Computed values

1. rock-salt ThC: r2SCAN meta-GGA V/N 19 Å³ per atom
2. BaY2CoO5 (Pnma): r²SCAN+U V/N 14 Å³ per atom [measured: volume 13.78 Å³/atom (diffraction)]
3. Sc2MgSi2 (P4/mbm): r2SCAN meta-GGA V/N 19 Å³ per atom
4. GdFe4B (P6/mmm): r2SCAN meta-GGA V/N 13 Å³ per atom
5. NbI3Cl (C2/m): r²SCAN+rVV10 V/N 34 Å³ per atom
6. Ca2Au6Ge3 (R-3c): r2SCAN meta-GGA V/N 20 Å³ per atom
7. Pr3Ni4Si4 (Immm): revTPSS V/N 18 Å³ per atom
8. TaMnPd6 (P4/mmm): r2SCAN meta-GGA V/N 15 Å³ per atom
9. Ti8C3N4 (P4332): r²SCAN+rVV10 V/N 10 Å³ per atom
10. TaW3 (Fm-3m): r2SCAN meta-GGA V/N 16 Å³ per atom
11. PrGeO (R-3m): r2SCAN meta-GGA V/N 20 Å³ per atom
12. cubic SrMnO3: r2SCAN meta-GGA V/N 11 Å³ per atom [measured: SrMnO3 (P63/mmc): volume 11.64 Å³/atom (diffraction)]